DFT results

B2 ScRu (space group Pm-3m) by DFT (PBEsol) → total EPC strength λ 0.425, average distance an electron travels between collisions at 300 K 9.414 nm
alpha-CaF2, +2% biaxial strain in the (111) plane by PBE+D3 → CBM effective mass 0.55 m0
LiO3Br (space group R3m, rhombohedral) by DFT (PBEsol) → theoretical lowest direct bandgap 3.563 eV
Na2Te (space group Fm-3m), at 6 GPa by DFT (PBEsol) → cell volume per atom 26.2 A^3/atom [lab value: Na2Te (Fm-3m) at ambient pressure: volume 32.60 Å³/atom (diffraction)]